DFT results

SnGeS2Se2 (Pm), sheet, 1 layer by r2SCAN+rVV10 (remark: doubtful) → E_vac − E_CBM 5.76 eV
boron nitride, Sn substitutional on B (Sn_{B}) in a sheet, at an equibiaxial in-plane strain of +1.6%, 1 of every 16 replaced by LDA (remark: doubtful) → E_vac − E_CBM 5.07 eV
AlGaO₃ (R3̄), (112̄0)-oriented surface, d_slab = 9.9 Å by revPBE+D3(BJ) → E_vac − E_CBM 4.73 eV
CoVSi (F4̄3m), (110)-oriented surface, d_slab = 11.5 Å by r2SCAN → E_vac − E_CBM 4.42 eV
Ga₂InP₃ (Imm2), (010)-oriented surface, d_slab = 17.7 Å by PBEsol → E_vac − E_CBM 4.48 eV
In2Al3P5 (Imm2), (100) surface, 6.0 Å film by PBE → E_vac − E_CBM 4.91 eV
ordered Sb₂Te₂.₅Se₀.₅ (Cm), (010)-oriented surface, d_slab = 4.2 Å by r2SCAN → E_vac − E_CBM 3.49 eV
HgZnS2 (R3m), (11-20) surface, 4.0 Å film by PBEsol → E_vac − E_CBM 4.01 eV
ordered In₀.₅Al₀.₅Sb (R3m), (112̄0)-oriented surface, d_slab = 4.5 Å by PBE0@PBE → E_vac − E_CBM 3.22 eV
ordered Mg₀.₅Zn₀.₅Se (R3m), (112̄0)-oriented surface, d_slab = 4.1 Å by PBE+D3(BJ) → E_vac − E_CBM 3.13 eV
tetragonal Zn₂BaAs₂, (101)-oriented surface, d_slab = 3.9 Å by r2SCAN+D3(BJ) → E_vac − E_CBM 3.26 eV
indium mononitride, (101̄0)-oriented surface, d_slab = 12.4 Å by r2SCAN → E_vac − E_CBM 4.87 eV; vs expt.: InN (P63mc): electron affinity = 5.8 eV (approximate)
alpha-quartz germanium(IV) oxide, (0001)-oriented surface, d_slab = 11.5 Å by HSE06@PBE → E_vac − E_CBM 4.60 eV
orthorhombic sodium metatantalate (Pnma), (001)-oriented surface, d_slab = 11.1 Å by PBE → E_vac − E_CBM 3.27 eV
Mg2ZnO3 (I4/mmm), (001) surface, 19.0 Å film by LDA → E_vac − E_CBM 2.56 eV
4H-stannic sulfide, 2D sheet, 1L by LDA → E_vac − E_CBM 5.51 eV; vs expt.: SnS2 (P-3m1): electron affinity = 4.24 eV
bismuth orthophosphate (Cmcm), (001)-oriented surface, d_slab = 10.8 Å by LDA → E_vac − E_CBM 3.88 eV
GaAl4P5 (I-4), (100) surface, 13.1 Å film by PBE → E_vac − E_CBM 4.67 eV
β-Ga2O3 (C2/m), (100) surface, 18.2 Å film by PBE+D3(BJ) → E_vac − E_CBM 5.21 eV; vs expt.: electron affinity = 4 eV (single crystal, (100) face, photoemission spectroscopy)
ordered Sr₀.₅Ca₀.₅TiO₃ (I4̄2m), (100)-oriented surface, d_slab = 10.8 Å by HSE06 → E_vac − E_CBM 3.13 eV
2H-WSSe, 2D sheet, 2 monolayers by rev-vdW-DF2 (remark: doubtful) → E_vac − E_CBM 3.44 eV
4H-zinc monosulfide, (112̄0)-oriented surface, d_slab = 3.8 Å by PBE → E_vac − E_CBM 2.66 eV; vs expt.: ZnS (zincblende, F-43m): electron affinity = 3.9 eV
ordered Sn₀.₅Ge₀.₅HfO₃, Zr substitutional on Hf (Zr_{Hf}) in a sheet, on 1 of 6 sublattice sites by LDA (remark: doubtful) → E_vac − E_CBM 3.19 eV
WMoO6, sheet by PBE (remark: doubtful) → E_vac − E_CBM 8.53 eV
InAlPAs (R3m), (11-20) surface, 4.0 Å film by PBE → E_vac − E_CBM 3.48 eV
ZnBe₃O₄ (Amm2), (110)-oriented surface, d_slab = 5.1 Å by PBE → E_vac − E_CBM 3.18 eV
behierite (BTaO₄), (110)-oriented surface, d_slab = 13.2 Å by PBEsol → E_vac − E_CBM 4.66 eV
ordered AlAs₀.₅Sb₀.₅ (R3m), (112̄0)-oriented surface, d_slab = 12.7 Å by HSE06 → E_vac − E_CBM 4.03 eV
TaVO5 (P21/m), (010) surface, 5.6 Å film by PBEsol → E_vac − E_CBM 4.89 eV
HfSSe (C2/m), 2D sheet, 3 monolayers by PBE+D3(BJ) → E_vac − E_CBM 5.13 eV
germanium(II) sulfide, 2D sheet by LDA → E_vac − E_CBM 3.50 eV
ordered In₀.₅Al₀.₅As₀.₅Sb₀.₅ (R3m), (112̄0)-oriented surface, d_slab = 8.7 Å by PBEsol → E_vac − E_CBM 4.06 eV